With DFT-PBE, we obtain for Ag2CoPb (space group Fm-3m) (remark: not the ground state) a DOS within ~0.2 eV of E_F of 1.761 states/eV per atom, an average Fermi velocity of 1.646 10⁵ m/s, a spin polarization ratio near the Fermi energy of -83.27 % and a highest spin magnetic moment among all atomic sites of 1.589 Bohr magnetons.
With vdW-DF2, we obtain for VOCl (space group Pmmn) (-2.4% biaxial strain in the (001) plane, other dimensions held) a DOS within ~0.2 eV of E_F of 0.640 states/eV per atom, a spin polarization ratio near the Fermi energy of 100 %, a highest spin magnetic moment among all atomic sites of 1.951 Bohr magnetons, an elastic strain energy of 12.48 meV/atom and an average in-plane stress (tensile positive) of -4.978 GPa. Measurements on unstrained VOCl (orthorhombic, Pmmn) find an ordered moment of 1.48 μB (for V, 4 K).
With WC, we obtain for Ga2NP (space group P3m1, trigonal) a DOS within ~0.2 eV of E_F of 0.083 states/eV per atom.
Calculations on a 2D form of tantalum diselenide (uniaxially strained in-plane by +1%, normal to a shortest lattice vector) with DFT-PBEsol yield a DOS within ~0.2 eV of E_F of 0.792 states/eV per atom, an elastic strain energy of 0.849 meV/atom and a uniaxial stress as force per unit width (positive for tension) of 0.880 N/m.
Calculations on ordered W0.5Mo0.5N (space group Pmm2, orthorhombic) (+0.75% strain applied along the [100] axis) with DFT (r2SCAN) yield a DOS within ~0.2 eV of E_F of 0.513 states/eV per atom, an average Fermi velocity of 5.551 10⁵ m/s, an elastic strain energy of 0.898 meV/atom and a uniaxial tensile stress (negative in compression) of 3.954 GPa.
Calculations on AlPdAg2 (space group F-43m, cubic) with revPBE yield a DOS within ~0.2 eV of E_F of 0.335 states/eV per atom and an average Fermi velocity of 11.15 10⁵ m/s.
Calculations on PbPdAg2O4 (space group I-4m2, tetragonal) with DFT-PBEsol yield a DOS within ~0.2 eV of E_F of 0.437 states/eV per atom.
With DFT-PBEsol, we obtain for ScInAu2F6 (space group Fm-3m, cubic) a DOS within ~0.2 eV of E_F of 0.349 states/eV per atom.
Calculations on Zr3P2S3 (space group P-62m) with LAK yield a DOS within ~0.2 eV of E_F of 0.146 states/eV per atom.
Calculations on bcc molybdenum (at 3 GPa) with DFT-PBE yield a DOS within ~0.2 eV of E_F of 0.631 states/eV per atom, an average Fermi velocity of 7.895 10⁵ m/s, a direction-averaged Drude plasma frequency of 8.655 eV and a direction-averaged ρλ of 5.995 10⁻¹⁶ Ω m². As measured, Mo (Im-3m) has a product of resistivity and mean free path of 6.2 10⁻¹⁶ Ω m² (film, 295 K, by Fuchs' model, Fuchs-Sondheimer fit of resistivity against thickness). As measured, Mo (Im-3m) at ambient pressure has a plasma energy of 7.2 eV (295 K, Drude fit).
Calculations on MnCoO3 (space group R-3, rhombohedral) (+1.6% (0001) biaxial strain, out-of-plane dimension fixed) with DFT-PBEsol (remark: not the ground state) yield a DOS within ~0.2 eV of E_F of 0.717 states/eV per atom, a spin polarization ratio near the Fermi energy of -67.26 %, a highest spin magnetic moment among all atomic sites of 2.797 Bohr magnetons and an average in-plane stress (tensile positive) of 7.026 GPa.
Calculations on AuBa2SbS4 (space group Pmmm, orthorhombic) (at 1.5 GPa) with DFT-PBEsol yield a DOS within ~0.2 eV of E_F of 0.317 states/eV per atom.
Calculations on PtNi (space group R-3m, rhombohedral) with DFT-PBE yield a DOS within ~0.2 eV of E_F of 1.402 states/eV per atom, an average Fermi velocity of 3.456 10⁵ m/s, a spin polarization ratio near the Fermi energy of -61.15 % and a highest spin magnetic moment among all atomic sites of 0.773 Bohr magnetons. As measured, Ni0.5Pt0.5 (alloy, Fm-3m) has an ordered moment of 0.28 μB (for Ni, magnetic diffuse neutron scattering).
With r²SCAN+rVV10, we obtain for SnCdS2 (space group P4mm, tetragonal) (remark: doubtful) a DOS within ~0.2 eV of E_F of 0.066 states/eV per atom.
With DFT-PBEsol, we obtain for CaCu5-type lanthanum pentanickel (space group P6/mmm, hexagonal) (at 8 GPa) a DOS within ~0.2 eV of E_F of 1.038 states/eV per atom, a spin polarization ratio near the Fermi energy of -13.42 % and a highest spin magnetic moment among all atomic sites of 0.296 Bohr magnetons.
With DFT (r2SCAN), we obtain for Ta2Ru2PtCo3 (space group C2/m) a DOS within ~0.2 eV of E_F of 0.796 states/eV per atom.
With DFT-PBE, we obtain for LiInO (space group P4/mmm, tetragonal) (at 5 GPa) a DOS within ~0.2 eV of E_F of 0.134 states/eV per atom.
Calculations on NbZrSiGe (space group Pmm2, orthorhombic) with DFT-PBE yield a DOS within ~0.2 eV of E_F of 0.479 states/eV per atom.
With DFT-PBEsol, we obtain for bct tin (space group I4/mmm, tetragonal) a DOS within ~0.2 eV of E_F of 0.555 states/eV per atom and an average Fermi velocity of 15.14 10⁵ m/s.
With r²SCAN+rVV10, we obtain for V2N (space group P-31m) (on the lattice of Nb2N) a DOS within ~0.2 eV of E_F of 0.906 states/eV per atom.
With DFT-PBE, we obtain for Mn2LuCsO6 (space group P-6m2, hexagonal) a DOS within ~0.2 eV of E_F of 0.135 states/eV per atom, a spin polarization ratio near the Fermi energy of 18.81 % and a highest spin magnetic moment among all atomic sites of 2.664 Bohr magnetons.
With rSCAN, we obtain for PtVS4 (space group P2/m, monoclinic) a DOS within ~0.2 eV of E_F of 0.418 states/eV per atom, a spin polarization ratio near the Fermi energy of 65.69 % and a highest spin magnetic moment among all atomic sites of 1.315 Bohr magnetons.
Calculations on niobium arsenide (space group P-6m2, hexagonal) with DFT (r2SCAN) yield a DOS within ~0.2 eV of E_F of 0.185 states/eV per atom, a Hill-averaged shear modulus G_H of 104.1 GPa, a VRH-averaged elastic modulus E of 258.9 GPa, an elastic stiffness coefficient c11 of 238.5 GPa, an elastic stiffness coefficient c12 of 97.94 GPa and an elastic stiffness coefficient c13 of 133.7 GPa.
Calculations on Ni2Co2SiGe3 (space group Pm, monoclinic) with DFT (r2SCAN) yield a DOS within ~0.2 eV of E_F of 0.331 states/eV per atom.